| crystal | symmetry | case | theory | calculated energy gap [eV] | observed |
|---|---|---|---|---|---|
| alpha-molybdenum(IV) telluride | - | +2% biaxial strain in the (0001) plane | HSE | 0.98 | unstrained MoTe2 (P63/mmc): band gap 0.94 eV (room-temperature photoluminescence) |
| Li2CdSnSe2Te2 | C2, No. 5 | - | B3PW91 | 2.13 | - |
| TeOF2 | Pca2_1, No. 29 | - | DFT-LDA | 3.37 | - |
| ScNaSSe | R3m | - | DD-r2SCANH | 3.01 | - |
| BaPt2As | I-42d, No. 122 | -1% uniaxial strain along [110] | HSE | 0.00 | - |
| In5B2Sb3As4 | R3m, No. 160 | - | HSE | 0.00 | - |
| ordered Mg0.6Zn0.2Cd0.2 | Cm, No. 8 | - | rev-vdW-DF2 | 0.00 | - |
| ordered Zn0.75Hg0.25Te | R3m, No. 160 | - | GGA-PBEsol | 0.36 | - |
| Cs2LiInF6 | P-3m1, No. 164 | - | r²SCAN | 6.54 | - |
| 1T-VSe2 | P-3m1 | +0.8% biaxial strain in the (0001) plane | rVV10 | 0.00 | - |
| zinc fluorotitanate | C2/m, No. 12 | - | mBEEF | 4.94 | - |
| HgB2C8N8 | P-3m1, No. 164 | - | r2SCAN+D3(BJ) | 5.08 | - |